Computed values

r²SCAN predicts that Sc₃GaS₆ (space group No. 36) has an electron occupation of the 3d subshell per scandium atom of 1.6, an electron occupation of the 4s subshell per gallium atom of 1.0, a mean energy of the filled gallium 4s states measured from the valence band edge of -7.96 eV, an electron occupation of the 4p subshell per gallium atom of 1.7, an electron occupation of the 3p subshell per sulfur atom of 4.7 and a mean energy of the filled sulfur 3p states measured from the valence band edge of -2.41 eV. r²SCAN gives PtAu₂Sn₆ (space group No. 162) an average Pt Bader charge of -1.14 e, an average Au Bader charge of -0.98 e and an average Sn Bader charge of 0.52 e. HSE06 gives Co2MnFe3(PO4)6 (space group R3) a calculated band-gap energy of 1.64 eV. r²SCAN gives ZrPt₉In₂ (space group No. 123) a zirconium electric field gradient (V_zz) of -0.59 ×10²¹ V/m², an electric field gradient asymmetry η at the zirconium nucleus of 0.00, an absolute value of the nuclear quadrupole coupling constant of zirconium of 2.53 MHz, a Zr NQR frequency ν_NQR (highest line) of 0.758 MHz, an indium electric field gradient (V_zz) of 0.72 ×10²¹ V/m² and an electric field gradient asymmetry η at the indium nucleus of 0.00. r²SCAN predicts that LaAu₂ZnAl₂ (space group No. 164) has a L* (CIELAB colour) of 79, a redness (a*) of 3, a CIELAB b* (+ yellow, − blue) of 0.00 and a CIELAB chroma of 3. r2SCAN+rVV10 gives TeSO₄ (space group No. 15) a ρ of 3.32 g/cm3. r²SCAN gives Sr₂Pd₄In₃Ga (space group No. 115) an ε′(633 nm) of -13 and a dielectric loss factor ε″ at 633 nm wavelength of 9.1. r2SCAN+rVV10 gives Rb3CeU2S6 (space group C2/m) a shortest U–S distance of 2.84 angstrom, a shortest Ce–S distance of 2.88 angstrom and a shortest Rb–S distance of 3.31 angstrom. r2SCAN+rVV10 predicts that vanadium(V) chloride (space group No. 2) has a formation energy from the elements of -1.28 eV per atom. r²SCAN gives LiPdGaO₄ (space group No. 74) an electron effective mass m_n* (density of states) of 0.98 m₀, an effective conduction band density of states (300 K) of 2.4e+19 cm^-3, an energy of the next conduction band above the lowest one of 0.00 eV, a hole eff. mass of 1.5 m₀, a m_dh* of 2.2 m₀ and a 300 K effective density of valence-band states N_V of 8.2e+19 cm^-3. r²SCAN predicts that Sc6Sb3As2Se (space group C2/m) has a N(E_F) of 0.23 per eV per atom. r²SCAN predicts that La₂FePdSi₄ (space group No. 38) has a La-5d N(E_F) per eV per La atom of 0.68, a La-4f N(E_F) per eV per La atom of 0.089, a Fe-3d N(E_F) per eV per Fe atom of 1.43, a Pd-4d N(E_F) per eV per Pd atom of 0.23 and a Si-3p N(E_F) per eV per Si atom of 0.24. r2SCAN+U+rVV10 gives KNa₂MnCl₆ (space group No. 1) a magnetic moment per atom of 0.40 μ_B/atom. r²SCAN predicts that HfTiMnIr (space group No. 216) has a calculated band-gap energy of 0.00 eV. r²SCAN predicts that orthorhombic osmium diboride (space group No. 59) (remark: metallic, and in good metals electrons carry most of the heat) has a κ_el at 300 K from the Wiedemann–Franz relation of 28 W/mK, a Pugh ratio (K/G) of 1.80, a v_l of 6.64 km/s, a transverse sound velocity of 3.75 km/s, an average sound velocity of 4.17 km/s, a Θ_D of 593 K and a glass limit of κ_lat of 1.8 W/mK. Measurements on it find a Debye temperature of 539 K (orthorhombic OsB2 type, calorimetric, heat capacity). r²SCAN gives Sc₆Ag₅Au (space group No. 65) an unscreened free-carrier plasma energy ħω_p of 4.62 eV, a smallest eigenvalue of the unscreened plasma frequency tensor of 4.48 eV, a lowest volume plasmon energy E_p of 11.14 eV, a plasmonic quality factor −ε_1/ε_2 at 633 nm of 0.39, a solar-weighted absorptance of an optically thick sample of 42 % and a VLT (10 nm film) of 54 %. r2SCAN+rVV10 shifted to the HSE06 gap gives In₂AlSb₃ (space group No. 119) a refractive index for 589 nm light polarised normal to the c axis of 4.74 and a refractive index at 589 nm for light polarized along c of 4.70. r²SCAN predicts that Fe₅Co₃ (space group No. 139) has a N(E_F) of 0.23 per eV per atom. r²SCAN gives VPd₁₄Al (space group No. 123) a magnetisation μ_0M of 0.047 T and a degree of spin polarisation at the Fermi energy of 29 %. r2SCAN+U+rVV10 shifted to the HSE06 gap predicts that KFeH₄P₄O₁₄ (space group No. 2) has a long-wavelength refractive index of 1.61, an electronic dielectric constant of 2.60, a refractive index at a wavelength of 589 nm of 1.63, a birefringence Δn at long wavelengths of 0.045, a birefringence (λ = 589 nm) of 0.049 and a reciprocal dispersive power of 45. HSE06 gives MoCrAs₃ (space group No. 12) a calculated band-gap energy of 0.00 eV. r²SCAN predicts that YScMn₂Ge₂C (space group No. 8) has a single-crystal elastic constant C46 of 4.1 GPa. r2SCAN+rVV10 gives Mg3Ga2Cl8 (space group C2/m) a shortest Mg–Cl distance of 2.47 angstrom and a shortest Ga–Cl distance of 2.77 angstrom. r2SCAN+rVV10 shifted to the HSE06 gap predicts that Cs₂NaBi (space group No. 194) has a refractive index for 589 nm light polarised normal to the c axis of 2.73 and a refractive index at 589 nm for light polarized along c of 3.38.